First-principles data

1. high quartz (SiO₂), +1.5% uniaxial strain along [1-100]: PW91 calculated energy band gap 5.67 eV; vs experimental value: unstrained SiO2 (phase not stated): band gap 9.0 eV (indirect)
2. Zn₂Na₂SiSe (P4mm): GGA-PBE (remark: doubtful: the gap is so narrow that the bands may be inverted) effective mass of electrons 0.13 m0
3. ordered SnSi₂.₅Ge₂.₅C (R3m), -2% uniaxial strain along [0001]: GFN1-xTB (tight binding) average DOS within approximately ±0.4 eV of the Fermi level 0.139 states/eV per atom
4. AuCu₃Br₄ (I4/mmm): PBE+D3 (remark: doubtful: it includes the strain energy of another functional's geometry) formation energy -0.09 eV/atom
5. ordered Cd₀.₅Zn₀.₅O (Pmc2₁), +1.5% biaxial strain in the (010) plane: PBE+D3(BJ) strain-induced change in total energy 2.187 meV/atom, average in-plane stress (σxx + σyy)/2 (tensile > 0) 1.710 GPa
6. SnZn₂Te₃ (P3m1), on the lattice of Zn2GeTe3: HSE06@PBE calculated energy band gap 0.62 eV
7. ordered In₀.₅Al₀.₅P₀.₅As₀.₅ (Pmm2), +1% uniaxial strain along [100]: MS2 reciprocal of the direction-averaged inverse hole effective mass 0.230 m0
8. V₄ZrN₅ (Immm): revTPSS average DOS within approximately ±0.2 eV of the Fermi level 0.681 states/eV per atom
9. InSbNi₂O₆ (R3): CHGNet 0.3.0 (machine-learned potential) (remark: without LO-TO splitting) highest optical phonon frequency at Γ 575 cm^-1; vs experimental value: highest zone-centre phonon 702 cm⁻¹ (single crystal, 300 K, polarized Raman scattering)
10. VHf₂N₃ (P2/m): HSE maximum site-projected spin moment 2.226 μ_B
11. TaN (P6₃/mmc): GGA-PBEsol average DOS within approximately ±0.2 eV of the Fermi level 0.173 states/eV per atom, mean Fermi velocity ⟨vF⟩ 4.138 10⁵ m/s
12. 8H-SiC, -3% uniaxial strain along [0001]: GGA-PBEsol reciprocal of the direction-averaged inverse hole effective mass 0.518 m0, strain-induced change in total energy 16.75 meV/atom, uniaxial stress σ (positive in tension) -16.68 GPa; vs experimental value: unstrained SiC (6H, P63mc): hole mass 1 m_e
13. cubic ZrO: LDA (remark: doubtful) mean Fermi velocity ⟨vF⟩ 6.998 10⁵ m/s
14. HfZr5Ti4Si6 (Amm2), +2% biaxial strain in the (001) plane: PET-OMAD-S (machine-learned potential) mean atomic volume 17.5 Å^3/atom
15. Al₃CoTaTi (Amm2), +1.5% biaxial strain in the (010) plane: r²SCAN average DOS within approximately ±0.2 eV of the Fermi level 0.422 states/eV per atom, strain-induced change in total energy 4.209 meV/atom, average in-plane stress (σxx + σyy)/2 (tensile > 0) 3.077 GPa
16. TaP (P-6m2): rSCAN average DOS within approximately ±0.2 eV of the Fermi level 0.152 states/eV per atom, mean Fermi velocity ⟨vF⟩ 4.277 10⁵ m/s